Calculated properties

1. tetragonal RhPd4InSe (P4/mmm): r2SCAN average volume per atom 16.3 Å³ per atom
2. Cs2BiReO6 (C2/c): r2SCAN static dielectric constant 7.3
3. hexagonal LiTaO2 (P63/mmc): r2SCAN average volume per atom 9.5 Å³ per atom
4. orthorhombic Cs2ZnF4 (Pnma): r2SCAN density ρ 4.47 g/cm³, energy above the convex hull of competing phases 32 meV per atom, atomization energy per atom 3.71 eV per atom
5. BiRhO3 (Pnma): r²SCAN, of the electrons alone, at long wavelengths index of refraction 3.464, double refraction 0.281
6. zinc telluride: r²SCAN+rVV10 (remark: without LO-TO splitting) highest phonon wavenumber at q = 0 (without LO–TO splitting) 181 cm-1 [experimental value: highest zone-centre phonon = 177 cm⁻¹ (zinc blende, single crystal, 300 K, off-resonance Raman)]
7. monoclinic zirconium tritelluride (P21/m): vdW-DF3-opt2 exfoliation energy per unit area 25.9 meV/Å²
8. rhombohedral Rb2TlBiO3 (R3m): r2SCAN average volume per atom 24.8 Å³ per atom
9. tetragonal YAuS2 (P-421m): r2SCAN hole effective mass in the heaviest direction 0.96 m0, splitting between the top two valence bands at the VBM 0.35 eV, smallest splitting between the lowest and next conduction bands near the conduction band minimum 1.16 eV, smallest separation ΔE_min to the next band for near-edge hole states 0.00 eV
10. rock-salt LaP (Fm-3m), temperature: 300, doping: 20: PBEsol calculated bandgap including spin-orbit coupling (negative if the bands overlap) -0.19 eV
11. orthorhombic K2HfO3 (Cmc21): r²SCAN+rVV10 calculated bandgap energy 4.29 eV
12. orthorhombic NaCuHfSeS2 (Cmcm): r2SCAN average volume per atom 20.4 Å³ per atom
13. monoclinic Ba5Ca3Nb9O27 (Cm): r2SCAN density ρ 5.52 g/cm³, energy above the convex hull of competing phases 73 meV per atom, atomization energy per atom 6.49 eV per atom, N(EF) 0.04 per eV per atom
14. CNOF5 (Pm): rev-vdW-DF2 average volume per atom 14.7 Å³ per atom
15. orthorhombic YRu2SiC (Cmcm): r2SCAN hyperbolic bandwidth 0.00 eV, CIE 1976 a,b chroma 4, L* 75, color coordinate a* -2, colour coordinate b* 3, minimum ħω_p over polarizations 2.91 eV
16. alpha-MgH2 (P42/mnm), carriers: holes: PBEsol, with HSE06's band energies hole DOS effective mass from the HSE06 band structure 8.83 m0
17. tetragonal magnesium nickel hydride (P41212): r²SCAN, without spin-orbit coupling, averaged at 300 K average effective mass of holes 1.00 m0
18. marcasite FeTe2 (Pnnm): r2SCAN average volume per atom 21.2 Å³ per atom [experimental value: volume = 21.44 Å³/atom (diffraction)]
19. orthorhombic Fe3Pt2Ga (Cmmm): r²SCAN+rVV10 density ρ 12.98 g/cm³, energy above the convex hull of competing phases 41 meV per atom, atomization energy per atom 5.33 eV per atom, N(EF) 0.60 per eV per atom
20. YCuSi (P63/mmc): r2SCAN phonon-limited resistivity at 300 K along the most conductive direction (r2SCAN) 36.46 μΩ·cm, maximum-to-minimum directional resistivity ratio from the r²SCAN functional 2.54, phonon-limited resistivity at 77 K from the Ziman formula (r2SCAN) 6.20 μΩ·cm, phonon-limited (1/ρ)(dρ/dT) at T = 300 K 0.374 % per K, r2SCAN Drude scattering time τ at 300 K 13.3 fs, ħω_p (r²SCAN) 2.84 eV
21. InGaN2 (Pna21): r2SCAN total magnetic moment per atom 0.00 μB per atom
22. hexagonal tungsten carbide (P63/mmc): r2SCAN density ρ 15.77 g/cm³, atomization energy per atom 7.88 eV per atom, N(EF) 0.256 per eV per atom [experimental value: WC (P-6m2): density = 15.5 g/cm³ (ceramic, typical value); WC (hexagonal, P-6m2): cohesive energy = 8.31 eV per atom (atomization energy from thermochemical data at 298 K)]
23. monoclinic Sr3SnGeN2 (P21/m): PBEsol formation energy from the elements -0.72 eV per atom
24. K2HfAs2O6 (R-3m): HSE06, on the structure from r²SCANh, of the electrons alone, at long wavelengths n (HSE06) 1.807, HSE06-calculated refractive-index anisotropy Δn 0.249